Calculated properties

NiCu4Al2 in R3m by DFT (PBE) => lattice constant a 2.683 Å, lattice constant c 42.93 Å, density 6.830 g/cm³, mean distance to the nearest neighbour 2.542 Å, shortest distance from Ni to its first shell of neighbours 2.458 Å, longest distance from Ni to its first shell of neighbours 2.683 Å
CaPbTi2O6 in #99 by DFT (PBE) => volume 13.4 Å³/atom
MgTiO3 in #161, on the lattice of MgSiO3 by DFT (PBE) (remark: without LO-TO splitting) => top optical phonon 903 cm-1; vs experimental value: unstrained MgTiO3 (R-3): highest zone-centre phonon 714 cm⁻¹ (powder, 293 K, Raman spectroscopy)
NiCu3Al in #160 by PET-OMat-S (machine-learned potential) => energy of formation -0.01 eV/atom
Ge2Si in #12, +1% biaxial strain in the (010) plane by DFT (PBEsol) => longest distance from Si to its first shell of neighbours 2.430 Å, strain normal to the (010) plane -0.458 %
In6AlP5As2 in #107 by PET-OMAD-S (machine-learned potential) => shear modulus (Hill average) 28.14 GPa, Young's modulus (Hill average) 73.81 GPa, elastic constant C11 124.3 GPa, elastic constant C12 70.38 GPa, elastic constant C13 39.94 GPa, elastic constant C33 73.68 GPa
SbMoN in #129 by DFT (PBEsol) => energy of formation 0.38 eV/atom
MoVTe4 in #187 by r2SCAN meta-GGA => largest spin moment on one atom 1.213 μB
Mg2HgSeTe2 in #119, +3.6% biaxial strain in the (001) plane by PET-MAD-S 1.6 (machine-learned potential) => energy relative to the unstrained cell 8.990 meV/atom, mean in-plane stress, positive in tension 1.291 GPa
SnSi2GeS8 in #3 by MACE-MPA-0 (machine-learned potential) (remark: doubtful: it relaxed to a cell whose proportions differ from the given one's by over 8%) => shear modulus (Hill average) 4.82 GPa, Young's modulus (Hill average) 11.89 GPa, Poisson's ratio (Hill average) 0.234, longitudinal speed of sound in a polycrystal 2.714 km/s, transverse speed of sound in a polycrystal 1.600 km/s, elastic Debye temperature 158.3 K
BaPd2PAs in #99, +1.5% shear strain between [001] and [100] by DFT (PBEsol) => theoretical band gap 0.00 eV
Sr2SbNbTe6 in #164 by vdW-DF-cx (remark: doubtful: it includes the strain energy of another functional's geometry) => energy of formation -0.59 eV/atom
t-ZrO2, -3% biaxial strain in the (001) plane by PET-MAD-S 1.6 (machine-learned potential) => volume 10.8 Å³/atom; vs experimental value: unstrained ZrO2 (P42/nmc): volume 11.16 Å³/atom (diffraction)
wurtzite SiC, +0.75% biaxial strain in the (0001) plane by EDIP (force field) => energy relative to the unstrained cell 1.826 meV/atom, mean in-plane stress, positive in tension 3.735 GPa
pyrochlore La2Ti2O7 in Fd-3m, +2% biaxial strain in the (001) plane by MACE-MPA-0 (machine-learned potential) => energy relative to the unstrained cell 9.501 meV/atom, mean in-plane stress, positive in tension 5.701 GPa
SrZrN2 in #166, -1.6% biaxial strain in the (0001) plane by BLYP => volume 14.9 Å³/atom